Simulation summary

At the PBE level, tetragonal DyIrCuGe2 [P4/nmm] shows an average volume per atom of 18 Å³ per atom.
According to PBE, Be<sub>2</sub>Sr<sub>2</sub>SbAs<sub>3</sub> [#44] has an average volume per atom of 22 Å³ per atom.
According to r2SCAN, WIrPt<sub>2</sub> intermetallic [#59] has an average volume per atom of 15 Å³ per atom.
At the r2SCAN level, uranium ruthenium germanide (URuGe) [#62] shows an average volume per atom of 19 Å³ per atom.
According to PBE, ScPd4In3 [P4/mmm] (no spin) has an average volume per atom of 18 Å³ per atom.
At the PBE level, BaTe<sub>2</sub>O<sub>7</sub> [#74] shows an average volume per atom of 15 Å³ per atom.
At the r2SCAN+rVV10 level, Re<sub>3</sub>TlTe<sub>4</sub>Cl<sub>2</sub> [#119] shows an average volume per atom of 28 Å³ per atom.
At the r2SCAN level, NiCu<sub>6</sub>Zn intermetallic [#123] shows an average volume per atom of 11 Å³ per atom.
At the r2SCAN level, nickel beryllium carbide (NiBe<sub>7</sub>C<sub>2</sub>) [#139] shows an average volume per atom of 7 Å³ per atom.
At the r2SCAN+rVV10 level, cesium potassium cadmium arsenide (Cs<sub>2</sub>KCd<sub>3</sub>As<sub>3</sub>) [#193] shows an average volume per atom of 33 Å³ per atom.
At the PBE level, TiLaO<sub>2</sub>N [#62] shows an average volume per atom of 12 Å³ per atom.
According to r2SCAN, barium hafnium titanium oxide (Ba<sub>2</sub>HfTiO<sub>6</sub>) [#38] has an average volume per atom of 14 Å³ per atom.
According to PBE, TaRu<sub>3</sub> intermetallic [#194] has an average volume per atom of 15 Å³ per atom.
According to r2SCAN, TlTiWO5F [Ima2] has an average volume per atom of 15 Å³ per atom.
According to r2SCAN, NaPd8 [I4/mmm] has an average volume per atom of 15 Å³ per atom.
According to r2SCAN, Pd<sub>2</sub>Pb<sub>13</sub>Bi<sub>2</sub> intermetallic [#87] has an average volume per atom of 30 Å³ per atom.
At the HSE06 level, Be<sub>2</sub>BrCl<sub>3</sub> [#4] shows an average volume per atom of 27 Å³ per atom.
According to r2SCAN, gadolinium cobalt boride (GdCo<sub>3</sub>B) [#221] has an average volume per atom of 12 Å³ per atom.
At the HSE06 level, cubic double perovskite Sr2MnMoO6 [Fm-3m] shows an average volume per atom of 13 Å³ per atom. Experimentally, Sr2MnMoO6 (P21/c) has a volume of 12.81 Å³/atom (diffraction).
At the PBE level, VNiP [Pnma] shows an average volume per atom of 12 Å³ per atom.
According to r2SCAN, lithium copper fluoride (LiCuF<sub>4</sub>) [#14] has an average volume per atom of 11 Å³ per atom.
According to r2SCAN+U, lanthanum cobalt oxide (LaCoO<sub>3</sub>) [#62] has an average volume per atom of 12 Å³ per atom. In the lab, LaCoO3 (Pm-3m) shows a volume of 11.15 Å³/atom (diffraction).
According to r2SCAN, Lu<sub>2</sub>MgPt<sub>3</sub> intermetallic [#194] (spin polarization neglected) has an average volume per atom of 18 Å³ per atom.
At the r2SCAN+rVV10 level, Na2NiS2 [Ibam] shows an average volume per atom of 19 Å³ per atom.